K₂Li₂ThO₄ in C2/m, -1.5% biaxial strain in the (001) plane
functional: DFT-r2SCAN
theoretical E_g: 4.09 eV

RbLi2Sb in Amm2
functional: DFT (LDA)
electron effective mass m*: 0.20 m0

Cu₂InBTe₂Se₂ in P1
functional: GW (G₀W₀@r2SCAN)
theoretical E_g: 1.20 eV

zinc blende ZnS in F-43m, +2.25% shear strain between [110] and [001]
functional: BLYP+D3(BJ)
lowest zone-center optical phonon frequency (negative if imaginary): 278.0 cm-1
mean high-frequency relative permittivity: 5.883
isotropically averaged refractive index n(λ → ∞): 2.425
observed: unstrained ZnS (F-43m): electronic permittivity = 5.13; unstrained ZnS (β, F-43m): refractive index = 2.4

MgZnSi2Sb3P in P1, -1.6% uniaxial strain along [001]
functional: DFT-PBEsol
average volume per atom: 25.7 Å³ per atom

M-YTaO₄
functional: DFT-PBEsol
average volume per atom: 12.1 Å³ per atom
observed: YTaO4 (P2/c): volume = 12.22 Å³/atom (diffraction)

CaAuP in Cmcm
functional: MS-B86bl
average volume per atom: 21.3 Å³ per atom
observed: CaAuP (P63/mmc): volume = 20.47 Å³/atom (diffraction)

TiMo₄AlC₂ in P-6m2
functional: DFT-HSE06
D(E) averaged from about 0.2 eV below to about 0.2 eV above E_F: 0.361 states/eV per atom

pyrite PtN₂, +1.6% biaxial strain in the (001) plane
functional: DFT-PBEsol
lowest zone-center optical phonon frequency (negative if imaginary): 172.2 cm-1
mean high-frequency relative permittivity: 20.33
isotropically averaged refractive index n(λ → ∞): 4.509

MgCuTe2 in Amm2
functional: DFT-PBEsol
ν_VRH: 0.327
polycrystalline P-wave velocity: 3.172 km/s
v_t (polycrystal): 1.607 km/s
Debye temperature from elastic wave velocities: 187.1 K

wurtzite MgSe in P6₃mc, +2.4% biaxial strain in the (10-10) plane
functional: DFT-r2SCAN
c lattice constant: 6.969 Å
mass per unit volume: 3.198 g cm⁻³
mean nearest-neighbor separation: 2.578 Å
shortest Se–X distance (X in the first shell): 2.578 Å
longest Se–neighbour distance in the first coordination sphere: 2.608 Å
out-of-plane strain normal to (10-10): -2.359 %
observed: unstrained MgSe (hexagonal, P63mc): a = 4.145, c = 6.723 Å; unstrained MgSe (rock salt, Fm-3m): density = 4.21 g/cm³

AgCuGa₂Se₂Te₂ in C2
functional: DFT-PBEsol
average volume per atom: 25.5 Å³ per atom

Cs₂SeF₂Cl₄ in I4/mmm, +0.75% uniaxial strain along [110]
functional: r2SCAN+SOC
elastic strain energy: 0.066 meV per atom
uniaxial stress (tension positive): 0.099 GPa

Ti2CoGa3 in P4/mmm
functional: r2SCAN+rVV10
D(E) averaged from about 0.4 eV below to about 0.4 eV above E_F: 0.609 states/eV per atom
DOS spin polarization near E_F: -8.95 %
largest atomic spin magnetic moment: 0.754 μB

CdS in P6₃mc, at 6 GPa
functional: DFT-PBEsol
average volume per atom: 22.8 Å³ per atom
observed: CdS (F-43m) at ambient pressure: volume = 24.81 Å³/atom (diffraction)

Zr₂NbVN₄ in P3m1
functional: DFT-PBEsol
single-crystal elastic constant C44: 107.1 GPa
ν_VRH: 0.287
polycrystalline P-wave velocity: 8.027 km/s
v_t (polycrystal): 4.388 km/s
Debye temperature from elastic wave velocities: 663.5 K

PdCuZn in I4mm
functional: DFT-PBEsol
formation energy: -0.28 eV per atom

L12 TiPd₃, +2% biaxial strain in the (001) plane
functional: DFT-PBEsol
theoretical E_g: 0.00 eV

AlNbO₄ in P2₁/c, on the lattice of ScNbO4
functional: DFT-PBEsol
lowest zone-center optical phonon frequency (negative if imaginary): -180.0 cm-1
mean high-frequency relative permittivity: 5.551
isotropically averaged refractive index n(λ → ∞): 2.356

Au₂SbTe in P-6m2, on the lattice of Cu2SbTe
functional: DFT-r2SCAN
D(E) averaged from about 0.2 eV below to about 0.2 eV above E_F: 0.326 states/eV per atom
free-carrier plasma energy averaged over all directions: 7.955 eV
in-plane Drude plasma frequency: 7.660 eV
ω_p ∥ c: 8.515 eV
ρ × λ (directional average): 9.831 10⁻¹⁶ Ω m²
resistivity–mean free path product in the basal plane: 10.46 10⁻¹⁶ Ω m²

Tl₂CdZnF₆ in P4/mmm
functional: r2SCAN+SOC
theoretical E_g: 4.06 eV

MgPd₅ in Cmmm, at 1.5 GPa
functional: DFT-r2SCAN
longest Pd–neighbour distance in the first coordination sphere: 2.792 Å
dilatation ΔV/V: -0.923 %

FeCuP in P4/nmm
functional: DFT-PBEsol
D(E) averaged from about 0.2 eV below to about 0.2 eV above E_F: 0.475 states/eV per atom
Voigt–Reuss–Hill shear modulus: 51.44 GPa
VRH Young's modulus: 141.3 GPa
single-crystal elastic constant C11: 293.3 GPa
single-crystal elastic constant C12: 108.2 GPa
single-crystal elastic constant C13: 131.4 GPa

wurtzite GaN, +3% biaxial strain in the (11-20) plane
functional: BEEF-vdW
elastic strain energy: 22.81 meV per atom
average of the two in-plane principal stresses (tension taken as positive): 10.09 GPa

NbV₂CN₂ in Amm2
functional: DFT-r2SCAN
D(E) averaged from about 0.2 eV below to about 0.2 eV above E_F: 0.573 states/eV per atom
free-carrier plasma energy averaged over all directions: 3.249 eV
ρ × λ (directional average): 13.11 10⁻¹⁶ Ω m²

TiRhSi in Pnma
functional: DFT-PBEsol
compression modulus: 204 GPa

B₄N₂PAs in P3m1
functional: HSE03
remark: doubtful
theoretical lowest direct band-gap energy E_dir: 0.418 eV

ZnInF₆ in R-3, +1.8% shear strain between [0001] and [1-100]
functional: DFT-HSE06
lowest zone-center optical phonon frequency (negative if imaginary): 42.25 cm-1

W2Ta in Cmmm
functional: DFT-r2SCAN
D(E) averaged from about 0.2 eV below to about 0.2 eV above E_F: 0.415 states/eV per atom

Ca₂La₄CoNi₃ in Cm, +1% biaxial strain in the (001) plane
functional: HSE12s
theoretical E_g: 0.00 eV

Nb₂VRh in P4/mmm, +1.5% biaxial strain in the (001) plane
functional: DFT-r2SCAN
remark: without LO-TO splitting
top zone-centre optical mode: 272 cm-1

TaNb₃Ga₂B₂ in Cm
functional: DFT-PBEsol
polycrystalline P-wave velocity: 5.979 km/s
v_t (polycrystal): 3.463 km/s
Debye temperature from elastic wave velocities: 466.1 K